C12H8N4Nd2O14 (C2/c): calculated and measured properties

Volume: calculated: r2SCAN+rVV10 11.49 Å³/atom | lab: 11.82 Å³/atom (173 K, diffraction)